Calculated properties

[PBEsol] HfSi3C4 (P3m1): theoretical smallest direct gap = 0.886 eV
[r²SCAN] Ru4Ag2PtNi (P4/mmm) (remark: doubtful: it includes the strain energy of another functional's geometry): energy of formation = 0.67 eV/atom
[PBEsol] Ag13Mg3 (P4mm), biaxially strained by -1% in the (001) plane: volume = 16.7 Å³/atom
[HSE06] Au3CsS2 (P-3m1): theoretical smallest direct gap = 2.711 eV
[GLLB-SC] Pb7GeO8 (Cm): theoretical band gap = 2.38 eV
[LDA] nickel monosilicide (NiSi) (Pmmn) (remark: without LO-TO splitting): top optical phonon = 430 cm-1; vs experiment: NiSi (Pnma): highest zone-centre phonon = 398 cm⁻¹ (film, Raman scattering at room temperature)
[r²SCAN] PbMgCa2Ge2 (P-4m2), biaxially strained by +2.4% in the (110) plane (remark: doubtful): density of states within about 0.2 eV of the Fermi level = 0.157 states/eV per atom
[rev-vdW-DF2] Mg4GeSiO8 (P3m1), +1.6% strain applied along the [0001] axis: theoretical smallest direct gap = 3.877 eV
[SevenNet-0 (machine-learned potential)] BaAl2SnO6 (I-42m): energy of formation = -2.35 eV/atom
[PBE] SnCuNi2 (Amm2), P = 3 GPa: density of states within about 0.2 eV of the Fermi level = 0.616 states/eV per atom
[PBEsol] Cu2SrAs2 (I4/mmm): volume = 18.5 Å³/atom
[LDA] beta-dichromium nitride, biaxially strained by +1.5% in the (0001) plane: theoretical band gap = 0.00 eV; vs experiment: unstrained Cr2N (P-31m): band gap = 0 eV (metallic, no gap)
[MACE-MPA-0+D3(BJ) (machine-learned potential)] ScBN2 (Pmn21): lowest optical phonon at the zone centre (negative if imaginary) = -247.0 cm⁻¹
[LDA] wurtzite gallium(III) nitride, biaxially strained by +1.5% in the (0001) plane: energy relative to the unstrained cell = 6.815 meV/atom, mean in-plane stress, positive in tension = 6.330 GPa
[PBEsol] VTaO5 (Pmc21), in the TaNbO5 lattice: mean electron mass = 1.10 m_e
[PBEsol] lanthanum copper oxytelluride (LaCuOTe) (P4/nmm): theoretical band gap = 1.09 eV; vs experiment: band gap = 2.29 eV (powder, 293 K, diffuse reflectance)
[optB86b-vdW] CaCu5-type Ir5Th: density of states within about 0.2 eV of the Fermi level = 1.096 states/eV per atom
[LDA] Nb2LuLaO8 (C2): energy of formation = -3.46 eV/atom
[revPBE] zinc telluride (ZnTe) (P6422): shear modulus (Hill average) = 19.29 GPa, Young's modulus (Hill average) = 50.61 GPa, Poisson's ratio (Hill average) = 0.312, longitudinal speed of sound in a polycrystal = 3.516 km/s, transverse speed of sound in a polycrystal = 1.837 km/s; vs experiment: ZnTe (F-43m): shear modulus = 23.4 GPa, Young's modulus = 61.1 GPa, Poisson's ratio = 0.31, longitudinal speed of sound = 3.8 km/s (298 K)
[PBEsol] titania (TiO2) (C2221): volume = 24.3 Å³/atom; vs experiment: TiO2 (P42/mnm): volume = 10.39 Å³/atom (300 K, diffraction)
[LDA] InGaSeTe (P3m1) (remark: doubtful: it includes the strain energy of another functional's geometry): energy of formation = -0.35 eV/atom
[PBEsol] stannite CZTSe, biaxially strained by -0.75% in the (100) plane: volume = 22.6 Å³/atom; vs experiment: unstrained Cu2ZnSnSe4 (I-42m): volume = 22.93 Å³/atom (diffraction)
[rVV10] rock-salt lead(II) selenide, initial structure: rock salt: volume = 30.4 Å³/atom; vs experiment: volume = 28.45 Å³/atom (120 K, diffraction)
[r2SCAN+rVV10] SnWS2Se2 (P3m1): density of states within about 0.2 eV of the Fermi level = 0.248 states/eV per atom